DFT results

| Crystal | Space group | Case | Method | Remark | Result | expt. |
|---|---|---|---|---|---|---|
| ScMn3P3 | Cm | - | r2SCAN+rVV10 | - | formation energy from the elements -0.86 eV/atom | - |
| Fe7Al27N34 | C222 | - | r²SCAN | - | volumetric mass density 3.68 g cm⁻³; signed distance to the hull of all other phases (positive above) 40 meV/atom; cohesive energy E_c 5.59 eV/atom | - |
| Ba2AlAtO6 | Fm-3m | - | r²SCAN | - | formation energy from the elements -2.27 eV/atom | - |
| NbO(PO4) | P4/n | - | r²SCAN | - | average volume per atom 12.1 Å^3/atom | volume 11.97 Å³/atom (298 K, diffraction) |
| ScNb3Fe8 | P-3m1 | - | r²SCAN | - | average volume per atom 13.9 Å^3/atom | - |
| KHgAs | P63/mmc | - | HSE | - | calculated band gap E_g 0.00 eV | band gap 0.14 eV (single crystal, thermal activation fit of resistivity) |
| V4MoS4 | I4/m | - | r²SCAN | - | net magnetic moment μ 0.00 μ_B/atom | - |
| Ag2BeF6 | P2/c | - | r²SCAN | - | net magnetic moment μ 0.00 μ_B/atom | - |
| Lu6MnCo9Si2 | P-3m1 | - | r²SCAN | - | maximum local magnetic moment 2.88 μB; μ_0M_s 0.42 T; magnitude of the spin polarization at the Fermi level 22 %; ferromagnetic stabilization energy relative to the lowest competing magnetic order 10 meV per magnetic atom | - |
| Mn3Si | P63/mmc | - | r²SCAN | - | maximum local magnetic moment 3.36 μB; μ_0M_s 0.55 T; magnitude of the spin polarization at the Fermi level 21 %; ferromagnetic stabilization energy relative to the lowest competing magnetic order -83 meV per magnetic atom | Mn3Si (DO3, Fm-3m): ordered moment 0.19 μB (for Mn, A,C site) |
| Cu2ZnNiO5 | P1 | - | r2SCAN+U | - | volumetric mass density 5.61 g cm⁻³; signed distance to the hull of all other phases (positive above) 95 meV/atom | - |
| elemental sulfur(21-30) | P3121 | - | r2SCAN+D4 | perhaps lowered by a distortion | E_surf 0.11 J m⁻² | - |
| PbF4 | I4/mmm | - | r²SCAN | - | volumetric mass density 6.41 g cm⁻³; signed distance to the hull of all other phases (positive above) 20 meV/atom; cohesive energy E_c 3.30 eV/atom | density 6.7 g/cm³, cohesive energy 3.02 eV per atom (heats of formation) |
| Sr3RuO5 | P63/mmc | - | r²SCAN | the magnetic order is undecided | net magnetic moment μ 0.07 μ_B/atom | - |
| Co2Pt8Be7Ga3 | Pmmm | - | r²SCAN | - | formation energy from the elements -0.63 eV/atom | - |
| TiFeRh2 | Fm-3m | - | r²SCAN | - | formation energy from the elements -0.53 eV/atom | - |
| La3RuPb | Pnma | pH: 7 | a Pourbaix diagram (r2SCAN, with tabulated energies of ions and oxides) | - | aqueous decomposition free energy ΔG_pbx at 0 V and pH 7 3.14 eV/atom; fraction of atoms, not counting oxygen and hydrogen, that pass into solution or the gas phase at pH 7 and a potential of 0 V 60 %; volume of oxygen-bearing solid decomposition products relative to the original volume at 0 V and pH 7 0.0 | - |
| Ta51Ge14 | P2 | spin-restricted | r²SCAN | - | average volume per atom 17.5 Å^3/atom | - |
| β-gallia(100) | - | - | r²SCAN | - | E_surf 0.68 J m⁻² | - |
| Mn2WO7 | C2/m | - | r2SCAN+U+rVV10 | - | volumetric mass density 5.63 g cm⁻³; signed distance to the hull of all other phases (positive above) 69 meV/atom | - |
| NaMn3AlO8 | P-1 | - | HSE | - | average volume per atom 10.2 Å^3/atom | - |
| LaV2Cu2 | P-3m1 | - | r²SCAN | - | average volume per atom 17.9 Å^3/atom | - |
| Fe17Ti7O32 | P1 | - | r2SCAN+U | - | formation energy from the elements -2.17 eV/atom | - |
| Sc2Te2S | R-3m | - | r2SCAN+rVV10 | - | formation energy from the elements -1.60 eV/atom | - |